Computed values

Within RPBE, rock-salt lithium chloride (Fm-3m) is found to have a volume of 18 Å³/atom. As measured, LiCl (Fm-3m) has a volume of 17.00 Å³/atom (diffraction).

In2GaAl4P7 (Imm2) (-1% biaxial strain in the (001) plane) was studied in MACE-MPA-0 (machine-learned potential), where its volume equals 22 Å³/atom.

Within optB88-vdW, AlB2N3 (Cmc21) (at 8 GPa) is found to have a volume of 7 Å³/atom.

MoP (molybdenum monophosphide) (P6_3/mmc) (input structure in space group P63/mmc) was studied in DFT-PBEsol, where its volume equals 14 Å³/atom. Experimentally, MoP (P-6m2) has a volume of 14.35 Å³/atom (diffraction).

Within DFT-PBEsol, ScCuSiO4 (I2_12_12_1) (at 3 GPa) (remark: doubtful: it relaxed to a cell whose proportions differ from the given one's by over 8%) is found to have a volume of 11 Å³/atom.

Within MACE-MPA-0 (machine-learned potential), B-phase vanadium(IV) oxide (+1% biaxial strain parallel to (100)) is found to have a volume of 12 Å³/atom. In experiments on unstrained VO2 (C2/m), the volume is 11.42 Å³/atom (diffraction).

Zr3N2O3 (Cmc2_1) (-2.25% biaxial strain parallel to (001)) was studied in DFT-r2SCAN, where its volume equals 14 Å³/atom.

Within DFT-PBE, ScGaN2 (P-3m1) is found to have a volume of 11 Å³/atom.

Within PBE+D3(BJ), VBrCl (Cm) (ε_[100] = -1%, uniaxial) is found to have a volume of 22 Å³/atom.

ordered Sn0.25Si0.25Ge0.5 (P-4m2) (+1% biaxial strain parallel to (001)) was studied in RPBE, where its volume equals 27 Å³/atom.

2H-zinc(II) sulfide (ε_[11-20] = -3.6%, uniaxial) was studied in PBEsol+D3(BJ), where its volume equals 19 Å³/atom. Experiment gives unstrained ZnS (P63mc) a volume of 19.81 Å³/atom (diffraction).

Within DFT-PBE, FeCoNi (P2/m) is found to have a volume of 11 Å³/atom.